{"compound": "Cd2Zn3Se3Te2", "space_group": "R3m", "method": "HSE", "lattice parameter along the a axis [Å]": 4.272, "length of lattice vector c [Å]": 52.73, "density ρ [g/cm^3]": 5.459, "avg. NN distance r_NN [Å]": 2.567}
{"compound": "In2SnTe3S2", "space_group": "P1", "method": "HSE", "remark": "doubtful", "CBM effective mass [mₑ]": 0.35}
{"compound": "AlBP2", "space_group": "R3m", "method": "HSE", "calculated minimum direct band gap [eV]": 2.410}
{"compound": "Ta8AlGaGe2", "space_group": "P422", "system": "under biaxial strain of +2.4% in the (001) plane", "method": "GGA-PBEsol", "calculated electronic band gap [eV]": 0.0}
{"compound": "Sr2CuO3", "space_group": "Immm", "system": "(001)-plane biaxial strain: +2.4%, cell clamped out of plane", "method": "GGA-PBEsol", "DOS near E_F (about ±0.2 eV) [states/eV per atom]": 0.116, "E(ε) − E(0) [meV atom⁻¹]": 11.08, "mean biaxial stress (tension positive) [GPa]": 4.887}
{"compound": "rhombohedral WS2", "system": "3 GPa", "experimental value": "WS2 (R3m) at ambient pressure: volume = 17.74 Å³/atom (diffraction)", "method": "GFN1-xTB (tight binding)", "average volume per atom [Å³ per atom]": 16}
{"compound": "PdNb2S4Se2", "space_group": "C2/m", "system": "-0.5% uniaxial strain along [010]", "method": "r²SCAN", "DOS near E_F (about ±0.2 eV) [states/eV per atom]": 0.159}
{"compound": "MgTlO6I", "space_group": "P312", "system": "at 16 GPa", "method": "HSE", "lowest ω_opt(Γ) (< 0 if imaginary) [cm⁻¹]": 84.86}
{"compound": "RbCsZn2P2", "space_group": "P-3m1", "method": "r2SCANh+SOC", "average volume per atom [Å³ per atom]": 27}
{"compound": "InAlPSb", "space_group": "R3m", "system": "under biaxial strain of -3.6% in the (0001) plane", "method": "GGA-PBEsol", "average volume per atom [Å³ per atom]": 26}
{"compound": "wurtzite ZnTe", "space_group": "P6_3mc", "system": "under biaxial strain of +1.2% in the (10-10) plane", "method": "GGA-PBEsol", "E(ε) − E(0) [meV atom⁻¹]": 2.338, "mean biaxial stress (tension positive) [GPa]": 1.101}
{"compound": "ilmenite CdSnO3", "system": "-0.75% uniaxial strain parallel to [11-20]", "method": "MACE-MPA-0 (machine-learned potential)", "E(ε) − E(0) [meV atom⁻¹]": 0.370, "applied uniaxial stress (σ > 0 for tension) [GPa]": -1.157}